Experimentally, BaCd2P2 (P-3m1) has a band gap of 1.46 eV (powder, photoluminescence).
Task: estimate the HSE06 hybrid DFT result for BaCd2P2 in P-3m1, #164.
Answer: theoretical VBM–CBM gap 1.48 eV

Task: estimate the r2SCAN meta-GGA result for Pt4AlGe3 in Pm, #6.
Answer: mean atomic volume 16.1 Å^3/atom